Computed values

Ta2HfN3 in P-6m2, hexagonal was studied in PET-OMat-S (machine-learned potential), where its bulk modulus B0 equals 289 GPa.
In the lab, MgO (periclase, Fm-3m) shows a bulk modulus of 160.3 GPa. Within LDA, wurtzite MgO in P63mc, hexagonal is found to have a bulk modulus B0 of 121 GPa.
When CsI (B2 (CsCl-type), Pm-3m) is measured, the bulk modulus is 11.9 GPa. Within PBEsol, rock-salt CsI is found to have a bulk modulus B0 of 10 GPa.
When BaTiO3 (Pm-3m) is measured, the bulk modulus is 200 GPa (cubic perovskite). Within PBEsol, cubic BaTiO3 in Pm-3m, cubic is found to have a bulk modulus B0 of 179 GPa.
Ga5PAs4 in I-4m2, tetragonal was studied in MACE-MPA-0 (machine-learned potential), where its bulk modulus B0 equals 69 GPa.
Within MACE-MPA-0 (machine-learned potential), TiSnSi2O8 in Immm, orthorhombic is found to have a bulk modulus B0 of 226 GPa.
Experimentally, Ge (Fd-3m) has a bulk modulus of 77 GPa (diamond cubic). diamond-cubic Ge in Fd-3m was studied in PBE, where its bulk modulus B0 equals 59 GPa.
Within SevenNet-0 (machine-learned potential), Sr2Ca2Bi2O in Imm2, orthorhombic is found to have a bulk modulus B0 of 28 GPa.
Within PET-OMAD-S (machine-learned potential), NbTiSi2 in Cmmm, orthorhombic is found to have a bulk modulus B0 of 147 GPa.
FeCo2Ni in P4/mmm, tetragonal was studied in PET-OMat-S (machine-learned potential), where its bulk modulus B0 equals 174 GPa.
CoNi2Cu3Sn2 in Pm was studied in MACE-MPA-0 (machine-learned potential), where its bulk modulus B0 equals 138 GPa.
Within MACE-MPA-0 (machine-learned potential), Li7TaS6 in R3, rhombohedral is found to have a bulk modulus B0 of 40 GPa.
Ta2GeC in Immm, orthorhombic was studied in PET-OMAD-S (machine-learned potential), where its bulk modulus B0 equals 178 GPa.
post-perovskite CaRuO3 was studied in SevenNet-0 (machine-learned potential), where its bulk modulus B0 equals 143 GPa.
RuNiGa2 in P4/mmm, tetragonal was studied in PET-OMat-S (machine-learned potential), where its bulk modulus B0 equals 165 GPa.
In the lab, Ag (fcc, Fm-3m) shows a bulk modulus of 103 GPa (isothermal). 4H hexagonal Ag (started as P63/mmc) was studied in PET-OMAD-S (machine-learned potential), where its bulk modulus B0 equals 113 GPa.